Simulation summary

## Pb₄SnSTe₂Se₂ (space group C2/m, monoclinic)
SevenNet-0 (machine-learned potential) results
cell volume per atom: 31.2 Å³/atom

## Rh₄CuAl₅ (space group P4/mmm, tetragonal), biaxially strained by +2.4% in the (001) plane
SOGGA11 results
cell volume per atom: 13.9 Å³/atom

## ordered Mo₃Sn₀.₅Ge₀.₅ (space group P4/mmm, tetragonal)
PET-MAD-S 1.6 (machine-learned potential) results
cell volume per atom: 15.9 Å³/atom

## Ag₂SnSe₃ (space group Cmc2₁, orthorhombic), biaxially strained by -1.5% in the (001) plane
DFT (r2SCAN) results
cell volume per atom: 27.5 Å³/atom

## Cr2B (space group I4/mcm), +1% biaxial strain in the (001) plane
DFT (r2SCAN) results
cell volume per atom: 9.3 Å³/atom
measured: unstrained Cr2B (I4/mcm): volume = 9.67 Å³/atom (diffraction)

## WZnO₂ (space group R-3m, rhombohedral)
DFT (PBEsol) results
cell volume per atom: 11.8 Å³/atom

## Hf₂NbNi₄Ge₄ (space group Immm, orthorhombic)
DFT (PBEsol) results
cell volume per atom: 14.2 Å³/atom

## α-W, uniaxially strained by -1.5% along [110]
GFN1-xTB (tight binding) results
cell volume per atom: 17.0 Å³/atom
measured: unstrained W (Im-3m): volume = 15.85 Å³/atom (diffraction)

## BTe (space group Fmm2, orthorhombic)
r2SCAN+rVV10 results
cell volume per atom: 21.2 Å³/atom

## ordered In₀.₈Al₀.₂As (space group Cm, monoclinic), biaxially strained by +0.75% in the (100) plane
DFT (r2SCAN) results
cell volume per atom: 27.5 Å³/atom

## CrRh₅ (space group P4/mmm, tetragonal), uniaxially strained by -2.4% along [100]
DFT (r2SCAN) results
cell volume per atom: 13.2 Å³/atom

## MoFeGa (space group Imm2), spins 120° spiral
DFT (r2SCAN) results
remark: doubtful: it relaxed to a cell whose proportions differ from the given one's by over 8%
cell volume per atom: 13.7 Å³/atom

## Sc3Hf2TaIr6 (space group Cmmm)
hybrid DFT (HSE06) results
cell volume per atom: 16.8 Å³/atom

## VSi2C3 (space group Cmc21), Cmc21 order with 56% unlike pairs
DFT (PBEsol) results
cell volume per atom: 10.8 Å³/atom

## ordered Hf₀.₅Zr₀.₂₅Ti₀.₂₅O₂ (space group I-42m, tetragonal)
DFT (r2SCAN) results
cell volume per atom: 10.9 Å³/atom

## Sr₂Ca₂Sb₂Te (space group I4/mmm, tetragonal)
TPSSh results
cell volume per atom: 39.1 Å³/atom

## Ta5Nb3 (space group P4/mmm)
DFT (r2SCAN) results
cell volume per atom: 18.1 Å³/atom

## Sn₂FeTe₂F₂ (space group P-4m2, tetragonal)
DFT (r2SCAN) results
cell volume per atom: 22.8 Å³/atom

## TaPt₂ (space group Immm, orthorhombic)
BEEF-vdW results
cell volume per atom: 16.3 Å³/atom
measured: TaPt2 (Cmcm): volume = 15.90 Å³/atom (diffraction)

## ordered Hg₀.₅Zn₀.₅Te (space group P6₃mc, hexagonal)
DFT (LDA) results
cell volume per atom: 29.8 Å³/atom

## LaBiO₄ (space group C2/c, monoclinic), uniaxially strained by -0.5% along [010]
MACE-MPA-0 (machine-learned potential) results
cell volume per atom: 15.2 Å³/atom

## Al₄N₂PSb (space group Amm2, orthorhombic)
WC results
cell volume per atom: 16.2 Å³/atom

## TiVMn4 (space group P-3m1)
DFT (PBEsol) results
cell volume per atom: 11.8 Å³/atom

## Sr₂Ag₂CoO₂Se₂ (space group I4/mmm, tetragonal)
DFT (r2SCAN) results
cell volume per atom: 18.2 Å³/atom

## Co₃Pd₄Ni (space group Pmm2, orthorhombic), uniaxially strained by +1% along [010]
EAM (force field) results
cell volume per atom: 13.2 Å³/atom

## Be5Fe (space group F-43m)
DFT (LDA) results
cell volume per atom: 7.8 Å³/atom

## ordered In₀.₆Ga₀.₄P (space group I-4m2, tetragonal)
MACE-MPA-0 (machine-learned potential) results
cell volume per atom: 24.3 Å³/atom

## ordered SnTaS₀.₅Se₃.₅ (space group P3m1, trigonal)
rev-vdW-DF2 results
cell volume per atom: 23.8 Å³/atom

## VAu₂Ag₆ (space group C2/m, monoclinic)
DFT (r2SCAN) results
remark: not the ground state
cell volume per atom: 17.2 Å³/atom

## ordered Mg₅N₂Se₀.₅S₁.₅ (space group P1, triclinic)
DFT (r2SCAN) results
cell volume per atom: 15.1 Å³/atom

## ordered Na₀.₅Li₀.₅GeCl₃ (space group R3, rhombohedral)
DFT (PBEsol) results
remark: doubtful
cell volume per atom: 25.3 Å³/atom

## Mn2CoAl (space group F-43m), +0.75% biaxial strain in the (110) plane
DFT (PBEsol) results
remark: doubtful
cell volume per atom: 11.4 Å³/atom